How well do first-principles methods describe C14H8N2Se3 (Pca21)?

Volume
- calculated, rVV10: 12.05 Å³/atom
- calculated, HSE06+D3: 12.53 Å³/atom
- calculated, PET-OMat-S+D3(BJ) (machine-learned potential): 12.32 Å³/atom
- experiment: 12.67 Å³/atom (296 K, diffraction)